First-principles data

We ran PBE on tetragonal HNNi2 (P-4m2) (under 16 GPa) (remark: doubtful) and found that its density of states within about 0.2 eV of the Fermi energy is 0.193 states/eV per atom.
We ran WC on Ta2NbSi6 (C222) and found that its density of states within about 0.2 eV of the Fermi energy is 0.374 states/eV per atom.
When trigonal MoSnTe4 (P3m1) is calculated with r2SCAN, the density of states within about 0.2 eV of the Fermi energy is 0.543 states/eV per atom.
When Fe4Co3Pt (Cmmm) is calculated with PW91, the density of states within about 0.2 eV of the Fermi energy is 0.984 states/eV per atom, the spin polarization near the Fermi level is -69.03 % and the maximum atom-resolved spin moment is 2.797 μB.
When Co4GaGe3 (R3) is calculated with optB88-vdW, the density of states within about 0.2 eV of the Fermi energy is 0.717 states/eV per atom, the spin polarization near the Fermi level is -49.74 % and the maximum atom-resolved spin moment is 0.272 μB.
When B1 AsPr is calculated with WC, the density of states within about 0.2 eV of the Fermi energy is 6.160 states/eV per atom, the Fermi velocity averaged over the Fermi surface is 0.349 10⁵ m/s, the spin polarization near the Fermi level is 98.34 % and the maximum atom-resolved spin moment is 1.914 μB.
We ran PBE on orthorhombic Ba2CdGeO5 (Pmm2) (under 3 GPa) and found that its density of states within about 0.2 eV of the Fermi energy is 0.157 states/eV per atom.
We ran PBE on tetragonal Ge2Pd (I4/mcm) and found that its density of states within about 0.2 eV of the Fermi energy is 0.403 states/eV per atom.
We ran LDA on cubic TaW3 (Pm-3n) (-1% (110) biaxial strain) and found that its density of states within about 0.2 eV of the Fermi energy is 0.659 states/eV per atom, its energy relative to the unstrained structure is 4.205 meV atom⁻¹ and its mean in-plane stress σ∥ (positive = tensile) is -4.284 GPa.
We ran vdW-DF on AlB2-type CaSi2 and found that its density of states within about 0.2 eV of the Fermi energy is 0.542 states/eV per atom, its Fermi velocity averaged over the Fermi surface is 6.671 10⁵ m/s and its energy difference ΔE with respect to the R-3m phase is 126.4 meV atom⁻¹.
When rhombohedral CNNbZr (R3m) is calculated with LAK, the density of states within about 0.2 eV of the Fermi energy is 0.322 states/eV per atom and the Fermi velocity averaged over the Fermi surface is 6.724 10⁵ m/s.
We ran WC on an ultrathin sheet of MoS6TaZr and found that its density of states within about 0.2 eV of the Fermi energy is 0.572 states/eV per atom, its spin polarization near the Fermi level is 3.43 % and its maximum atom-resolved spin moment is 0.427 μB.
When orthorhombic F2O4TeZr (Pmmm) is calculated with PBE, the density of states within about 0.2 eV of the Fermi energy is 0.207 states/eV per atom.
When monoclinic MoReS2Se2 (Cm) (+1.6% (100) biaxial strain) is calculated with PBE+D3(BJ), the density of states within about 0.2 eV of the Fermi energy is 0.469 states/eV per atom, the energy relative to the unstrained structure is 4.978 meV atom⁻¹ and the mean in-plane stress σ∥ (positive = tensile) is 2.620 GPa.
When tetragonal Se5V2 (I4/mmm) (under 3 GPa) is calculated with WC, the density of states within about 0.2 eV of the Fermi energy is 0.691 states/eV per atom.
We ran r2SCAN on PdCo3GeSi3 (Pm) and found that its density of states within about 0.2 eV of the Fermi energy is 0.270 states/eV per atom.
When trigonal CIn2NZr4 (P-3m1) (lattice fixed to that of Ti4In2CN) is calculated with PBEsol, the density of states within about 0.2 eV of the Fermi energy is 0.332 states/eV per atom.
We ran LDA on tetragonal Co3Cu3Fe2 (P4mm) and found that its density of states within about 0.2 eV of the Fermi energy is 0.842 states/eV per atom, its spin polarization near the Fermi level is -51.19 % and its maximum atom-resolved spin moment is 2.551 μB.
We ran PBEsol on monoclinic Cr2MnSe4 (C2/m) (remark: doubtful) and found that its density of states within about 0.2 eV of the Fermi energy is 0.268 states/eV per atom and its spin polarization near the Fermi level is 33.36 %.
We ran PBE+D3 on hexagonal Ag4In (P-6m2) (+3.6% (0001) biaxial strain) and found that its density of states within about 0.2 eV of the Fermi energy is 0.260 states/eV per atom.
When monoclinic Ni2PdPtSi4 (Pm) (+2.4% (001) biaxial strain, out-of-plane dimension fixed) is calculated with PBE, the density of states within about 0.2 eV of the Fermi energy is 0.279 states/eV per atom, the energy relative to the unstrained structure is 16.87 meV atom⁻¹ and the mean in-plane stress σ∥ (positive = tensile) is 7.839 GPa.
We ran PBEsol on tetragonal Si2Ti (I4/mmm) and found that its density of states within about 0.2 eV of the Fermi energy is 0.782 states/eV per atom, its Fermi velocity averaged over the Fermi surface is 4.270 10⁵ m/s, its Drude plasma energy ħω_p averaged over directions is 5.952 eV, its basal-plane Drude plasma energy ħω_p is 6.158 eV, its free-carrier plasma energy in the c direction is 5.519 eV and its ⟨ρλ⟩ (orientational average) is 7.286 10⁻¹⁶ Ω m². When Si2Ti (Fddd) is measured, the plasma energy is 4.2 eV (optical) and the plasma energy is 4.2 eV (Drude fit to optical constants).
When MoReS3Se (P3m1) is calculated with rev-vdW-DF2, the density of states within about 0.2 eV of the Fermi energy is 0.407 states/eV per atom.
When cubic Ag (Im-3m) is calculated with r2SCAN, the density of states within about 0.2 eV of the Fermi energy is 0.272 states/eV per atom and the Fermi velocity averaged over the Fermi surface is 14.40 10⁵ m/s.
We ran PBE on Hf2N (P42/mnm) and found that its density of states within about 0.2 eV of the Fermi energy is 0.408 states/eV per atom.
We ran LDA on NiAs-type NbS and found that its density of states within about 0.2 eV of the Fermi energy is 0.636 states/eV per atom and its Fermi velocity averaged over the Fermi surface is 5.291 10⁵ m/s.
When TaWSi2C4 (P3m1) (-2.4% biaxial strain in the (0001) plane, other dimensions held) is calculated with r2SCAN, the density of states within about 0.2 eV of the Fermi energy is 0.365 states/eV per atom, the energy relative to the unstrained structure is 23.44 meV atom⁻¹ and the mean in-plane stress σ∥ (positive = tensile) is -13.59 GPa.
We ran PBE on cubic perovskite BaO3Ru (Pm-3m) (under 6 GPa) and found that its density of states within about 0.2 eV of the Fermi energy is 0.630 states/eV per atom, its spin polarization near the Fermi level is 0.91 % and its maximum atom-resolved spin moment is 0.731 μB.
We ran PBE on monoclinic Al5Cu3 (Pm) (-3.6% (001) biaxial strain, out-of-plane dimension fixed) and found that its density of states within about 0.2 eV of the Fermi energy is 0.281 states/eV per atom, its energy relative to the unstrained structure is 31.59 meV atom⁻¹ and its mean in-plane stress σ∥ (positive = tensile) is -10.66 GPa.
When trigonal ordered Ta0.5Nb0.5C (P3m1) (lattice fixed to that of TaNbN2) is calculated with r2SCAN, the density of states within about 0.2 eV of the Fermi energy is 0.626 states/eV per atom and the Fermi velocity averaged over the Fermi surface is 4.314 10⁵ m/s.
When hexagonal PbZn (P-6m2) (lattice fixed to that of CdPb) is calculated with PBE+D3(BJ)+SOC, the density of states within about 0.2 eV of the Fermi energy is 0.464 states/eV per atom.
We ran r2SCAN on orthorhombic ordered TaAs0.5P0.5 (Imm2) (+4.5% [010]/[100] shear strain) and found that its density of states within about 0.2 eV of the Fermi energy is 0.126 states/eV per atom.